{"compound": "BiHgOS", "space_group": "C2/m", "method": "HSE06 hybrid DFT", "computed Eg^dir [eV]": 2.48}
{"compound": "K2NiBr6", "space_group": "P4/mnc", "method": "HSE06 hybrid DFT", "computed Eg^dir [eV]": 0.98}
{"compound": "CuBeBSe3", "space_group": "C222", "system": "nonmagnetic calculation", "method": "HSE06 hybrid DFT", "computed Eg^dir [eV]": 2.11, "ρ [g/cm^3]": 5.19}
{"compound": "CsBF4", "space_group": "Pnma", "method": "HSE06 hybrid DFT", "computed Eg^dir [eV]": 10.08}
{"compound": "KSc2InS4", "space_group": "P2/m", "method": "HSE06 hybrid DFT", "computed Eg^dir [eV]": 1.60}
{"compound": "Ca2ThI6", "space_group": "P3m1", "method": "HSE06 hybrid DFT", "computed Eg^dir [eV]": 0.98}
{"compound": "lead metaantimonate (PbSb2O6)", "space_group": "P-31m", "method": "HSEsol", "computed Eg^dir [eV]": 3.79, "computed fundamental gap including spin–orbit effects [eV]": 3.26, "ρ [g/cm^3]": 7.02, "energy relative to competing phases [meV/atom]": -87, "measured": "optical gap 3.54 eV (taking the edge as indirect, at an unstated temperature, by diffuse reflectance, on a powder)"}
{"compound": "RbLu2ScO5", "space_group": "R3m", "method": "HSE06 hybrid DFT", "computed Eg^dir [eV]": 5.19}